First-principles data

## T-YTaO4 (space group I41/a)
DFT (PBEsol) results
formation energy: -3.35 eV per atom
measured: YTaO4 (M' monoclinic, P2/c): formation enthalpy = -2067 kJ/mol (powder, 298 K, oxide melt solution calorimetry with literature oxide enthalpies)

## hexagonal VInS2Se2 (space group P-6m2)
PBE+D3(BJ) results
formation energy: -0.40 eV per atom

## monoclinic Ti5W2HfC8 (space group C2/m)
PET-OMat-S (machine-learned potential) results
formation energy: -0.68 eV per atom

## rhombohedral Zn7S4Se3 (space group R3m)
PET-OMAD-S+D3(BJ) (machine-learned potential) results
formation energy: -0.75 eV per atom